Calculated properties

| Crystal | Symmetry | Case | Theory | Average volume per atom [A^3/atom] | experiment |
|---|---|---|---|---|---|
| orthorhombic MgCs$_{2}$Si | Cmcm, No. 63 | - | r²SCAN | 42 | - |
| MnP-type VS | - | - | r²SCAN | 14 | volume 14.11 Å³/atom (diffraction) |
| tetragonal ZrSrBaS$_{4}$ | I4mm, No. 107 | - | GGA-PBEsol | 26 | - |
| triclinic Hg$_{2}$Zn$_{2}$Cd$_{2}$S$_{3}$Se$_{3}$ | P1, No. 1 | P1 atomic arrangement with 56% mixed pairs | r²SCAN | 25 | - |
| hexagonal Zr$_{5}$HfO$_{6}$ | P-62m, No. 189 | - | HISS+SOC | 13 | - |
| tetragonal Ag$_{2}$LiSbSe$_{4}$ | P-42m, No. 111 | - | GGA-PBEsol | 33 | - |
| rhombohedral CuNiCl$_{6}$ | R-3, No. 148 | - | SevenNet-0 (machine-learned potential) | 22 | - |
| monoclinic Ga$_{5}$NiCoLa | C2, No. 5 | - | r²SCAN | 17 | - |
| Ti2V2C3 | R3m | +2% biaxial strain in the (0001) plane | GGA-PBEsol | 11 | - |
| cubic Zr$_{4}$BN$_{3}$ | Pm-3m, No. 221 | - | GGA-PBEsol | 12 | - |
| monoclinic V$_{2}$AgScO$_{7}$ | C2, No. 5 | - | r2SCAN-L | 14 | - |
| triclinic C$_{6}$H$_{28}$N$_{6}$S$_{6}$Ge$_{2}$ | P-1, No. 2 | - | MACE-MPA-0 (machine-learned potential) | 12 | - |